Computed values

| formula | symmetry | case | theory | remark | result | observed |
|---|---|---|---|---|---|---|
| LaGaTe₃ | P3m1 | 2D sheet, 1 monolayer | PBE+D3(BJ) | - | calculated VBM–CBM gap 0.00 eV | - |
| (001) tetragonal WSi₂ surface | I4/mmm | 11.7 Å thick layer | GGA-PBEsol | - | density of states within about 0.2 eV of the Fermi energy 0.516 states/eV per atom | - |
| Ge7Si | R3m | neutral H interstitial, 32-atom cell, Si-rich | MACE-MPA-0 (machine-learned potential) | - | formation energy E_f 0.99 eV | - |
| β-RuP4 | P-1 | (001) surface, 11.6 Å film | GGA-PBEsol | - | electron affinity χ 4.80 eV | - |
| Si₄Ge₃C | P3m1 | - | GGA-PBE | - | ΔE_f 0.29 eV/atom | - |
| (11-20) NbP surface | P-6m2 | 11.6 Å thick layer | GGA-PBE | - | average nearest-neighbour interatomic distance 2.510 angstrom; film thickness (nucleus to nucleus) 9.983 angstrom; separation of the closest pair of atoms 2.453 angstrom | - |
| (001) Ru surface | Fm-3m | 7.5 Å thick layer | r²SCAN | doubtful: it includes the strain energy of another functional's geometry | E_surf 3.13 J m⁻² | - |
| TiN | - | - | GGA-PBEsol | - | ΔE_f -1.91 eV/atom | formation enthalpy -338 kJ/mol (cubic, 298 K) |
| NiCuZn₂ | Pmmm | substitutional Fe on the Ni site (FeNi), -2.4% biaxial strain in the (010) plane ({001} in the parent tetragonal cell), 1/8 doping | GGA-PBE | - | substitution energy 0.76 eV | - |
| (010) CoNiGeSi surface | P2₁/m | 9.7 Å thick layer | SevenNet-l3i5 (machine-learned potential) | - | E_surf 1.44 J m⁻² | - |
| MgP2SnS6 | C2 | sheet, 2 layers | LDA | - | calculated minimum vertical band gap 2.209 eV | - |
| Sr2Pd2In | C2/c | - | GGA-PBE | - | lattice parameter along the a axis 10.57 angstrom; lattice parameter b 6.097 angstrom; c 8.425 angstrom; ∠(a, c) of the conventional cell 103.7 ° | a = 10.487, b = 6.035, c = 8.306 Å (Crystal structure determination, on the paper's own axes) |
| (001) MgAl surface | P2/m | 22.7 Å thick layer | GGA-PBEsol | - | work function Φ 3.71 eV | - |
| In₃PSb₂ | P3m1 | substitutional Cd on the In site (CdIn) (next to 1 P and 3 Sb), 1 in every 12 substituted | GGA-PBE | - | density of states within about 0.4 eV of the Fermi energy 0.155 states/eV per atom | - |
| Ti₃V₂Si₃ | P6₃/mcm | substitutional Cr on the vanadium site (Cr_V), 1 in every 8 substituted | PET-OMat-S (machine-learned potential) | - | substitution energy 0.37 eV | - |
| (0001) A-type La₂O₃ surface | - | 18.1 Å thick layer | GGA-PBE | - | electron affinity χ 1.36 eV | La2O3 (P-3m1): electron affinity 1.9 eV |